First-principles data

crystal & space group & method & V/N [Å³ per atom] & measured \\
\hline
GeSc2SeTe3 & Imm2 & PET-MAD-S 1.6 (machine-learned potential) & 28 & - \\
CsCl-type AuY & - & r2SCAN meta-GGA & 23 & volume = 22.54 Å³/atom (diffraction) \\
hcp yttrium & - & MEAM (force field) & 33 & volume = 33.18 Å³/atom (diffraction) \\
6R-lead(II) iodide & - & PET-MAD-S 1.6+D3(BJ) (machine-learned potential) & 43 & volume = 41.84 Å³/atom (diffraction) \\
ordered Al₀.₇₅Ga₀.₂₅Te & I-42m, No. 121 & r2SCAN meta-GGA & 28 & - \\
CuPt-ordered In₀.₅Ga₀.₅Sb & R3m, No. 160 & DFT (PBEsol) & 32 & - \\
Al₂GaLi₃O₆ & C2/m, No. 12 & DFT (PBEsol) & 8 & - \\
La₂MgO₄ & I4/mmm, No. 139 & DFT (PBEsol) & 13 & - \\